{"formula": "wurtzite GaN", "sg": "P63mc", "experiment": "band gap = 3.4 eV (wurtzite, optical)", "xc": "HSE06@PBE", "calculated band gap [eV]": 2.9}
{"formula": "AlN", "sg": "F-43m", "experiment": "band gap = 5.34 eV (zincblende)", "xc": "GW (G₀W₀@PBE)", "calculated band gap [eV]": 4.6}
{"formula": "SnS2", "case": "sheet, two layers, parallel, S over Sn", "xc": "PBE+D3(BJ)", "calculated band gap [eV]": 1.3}
{"formula": "NbMoS₄", "sg": "Cm", "xc": "r2SCAN+D3(BJ)", "calculated band gap [eV]": 0.0}
{"formula": "BaSrTiSnO₆", "sg": "P4mm", "case": "1/1 superlattice", "xc": "PBEsol+U", "calculated band gap [eV]": 2.2}
{"formula": "WS2", "sg": "P63/mmc", "experiment": "band gap = 1.35 eV (indirect, bulk)", "xc": "HSE06@PBE", "calculated band gap [eV]": 1.3}
{"formula": "zinc blende AlAs", "sg": "F4̄3m", "experiment": "band gap = 2.13 eV (zincblende, 300 K)", "xc": "GW (G₀W₀@PBE)", "calculated band gap [eV]": 2.1}
{"formula": "WTe₂", "case": "freestanding sheet, two monolayers stacked with a 180° twist, tellurium above tungsten", "xc": "PBE", "calculated band gap [eV]": 1.0}
{"formula": "GeBi2SeTe3", "case": "sheet, two layers, turned 180°, Te over Se", "xc": "HSE06", "remark": "doubtful: the step to a band edge, which was taken from another method's bands, may not hold here", "calculated band gap [eV]": 0.0}
{"formula": "V₂TaNbO₈", "sg": "P4̄m2", "case": "1/1 superlattice", "xc": "PBE", "calculated band gap [eV]": 0.0}
{"formula": "anti-K2NiF4-type Ca₄As₂O", "xc": "HSE06@PBE", "calculated band gap [eV]": 2.1}
{"formula": "BiSbSeTe₂", "case": "freestanding sheet, bilayer, one layer rotated by 180°, Te directly above Te", "xc": "HSE06@PBE", "calculated band gap [eV]": 0.7}